DFT results

- tetragonal ordered In$_{0.5}$Ga$_{0.5}$Te (space group No. 123): GGA-PBE formation enthalpy -0.24 eV per atom
- KO$_{3}$Cl phase II (space group No. 160): DFT-LDA formation enthalpy -1.00 eV per atom; vs expt.: KO3Cl (P21/m): formation enthalpy = -397.7 kJ/mol, or -0.8244 eV/atom (298.15 K, National Bureau of Standards evaluation of thermochemical measurements)
- hexagonal Ti$_{2}$Ga (space group No. 194): PET-MAD-S 1.6 (machine-learned potential) formation enthalpy -0.47 eV per atom; vs expt.: formation enthalpy = -117 kJ/mol (give or take 0.015, by high-temperature direct synthesis calorimetry)
- monoclinic Zr$_{6}$AlSb (space group No. 12): GGA-PBEsol formation enthalpy -0.34 eV per atom
- beta-WSi$_{2}$: GGA-PBEsol formation enthalpy -0.37 eV per atom; vs expt.: WSi2 (I4/mmm): formation enthalpy = -92.885 kJ/mol, or -0.32089 eV/atom
- hexagonal PtNiSi (space group No. 194): r²SCAN (remark: doubtful: it includes the strain energy of another functional's geometry) formation enthalpy -0.42 eV per atom
- 3C-SiC (space group F-43m): LAK (remark: doubtful: it includes the strain energy of another functional's geometry) formation enthalpy -0.30 eV per atom; vs expt.: formation enthalpy = -62.7 kJ/mol (3C, 298 K)
- Mg$_{2}$SnSe$_{6}$S, two-dimensional crystal: MACE-MPA-0 (machine-learned potential) formation enthalpy -0.44 eV per atom
- trigonal ordered SnS$_{1.25}$Se$_{0.75}$ (space group No. 156): PBE+D3(BJ) formation enthalpy -0.48 eV per atom
- rhombohedral Ru$_{4}$GeC$_{3}$ (space group No. 160): r²SCAN (remark: doubtful: it includes the strain energy of another functional's geometry) formation enthalpy 0.47 eV per atom
- orthorhombic Ta$_{2}$WMoS$_{8}$ (space group No. 25): r²SCAN+D3(BJ) formation enthalpy -1.13 eV per atom
- cubic perovskite AgMgF$_{3}$ (space group No. 221): GGA-PBE formation enthalpy -2.42 eV per atom
- trigonal TaSi$_{2}$C$_{3}$ (space group No. 156): PET-MAD-S 1.6 (machine-learned potential) formation enthalpy -0.13 eV per atom
- ordered In0.5Ga0.5AlO3 (space group R3), R3 atomic arrangement with 88% mixed pairs: BLYP+D3 (remark: doubtful: it includes the strain energy of another functional's geometry) formation enthalpy -2.51 eV per atom
- monoclinic SnZnTe$_{2}$ (space group No. 8): r²SCAN (remark: doubtful: it includes the strain energy of another functional's geometry) formation enthalpy -0.25 eV per atom
- tetragonal MnCo$_{3}$ (space group No. 123): GGA-PBE formation enthalpy 0.08 eV per atom
- tetragonal Tb$_{4}$MnSb$_{2}$ (space group No. 87): GGA-PBE formation enthalpy -0.52 eV per atom
- monoclinic Hf$_{3}$Ti$_{4}$N$_{7}$ (space group No. 12): r²SCAN formation enthalpy -1.90 eV per atom
- MoReSe4 (space group P-6m2): PBE+D3(BJ) formation enthalpy -0.38 eV per atom
- rhombohedral Pd$_{3}$Bi$_{2}$Te$_{2}$ (space group No. 166): LAK (remark: doubtful: it includes the strain energy of another functional's geometry) formation enthalpy -0.07 eV per atom
- CuAu-type In$_{0.5}$Ga$_{0.5}$As: DFT-LDA (remark: doubtful: it includes the strain energy of another functional's geometry) formation enthalpy -0.24 eV per atom
- cubic MnCoNiGe (space group No. 216): SevenNet-l3i5 (machine-learned potential) formation enthalpy -0.24 eV per atom
- Ta2Ga3 (space group P4/m): GGA-PBEsol formation enthalpy -0.19 eV per atom
- monoclinic ordered Mg$_{0.75}$Cd$_{0.25}$O (space group No. 12): MACE-MPA-0 (machine-learned potential) formation enthalpy -2.36 eV per atom
- Ni9Zn7Sb8 (space group Fm-3m): GGA-PBE formation enthalpy -0.19 eV per atom
- trigonal Ni$_{4}$Cu$_{5}$Sn$_{3}$ (space group No. 156): r²SCAN (remark: doubtful: it includes the strain energy of another functional's geometry) formation enthalpy -0.05 eV per atom
- monoclinic InCu$_{7}$O$_{4}$ (space group No. 10): SevenNet-l3i5 (machine-learned potential) formation enthalpy -0.46 eV per atom
- WGe2SiO8 (space group Cmm2): r²SCAN formation enthalpy -1.99 eV per atom
- orthorhombic ordered Cu$_{2}$Sb$_{0.25}$As$_{0.75}$ (space group No. 38): DFT-LDA (remark: doubtful: it includes the strain energy of another functional's geometry) formation enthalpy 0.03 eV per atom
- tetragonal YScN$_{2}$ (space group No. 123): SevenNet-0 (machine-learned potential) formation enthalpy -1.78 eV per atom
- GaAl4BN6 (space group Cm): GGA-PBE formation enthalpy -1.06 eV per atom
- orthorhombic CsGaOS (space group No. 25): PW91 (remark: doubtful: it includes the strain energy of another functional's geometry) formation enthalpy -1.15 eV per atom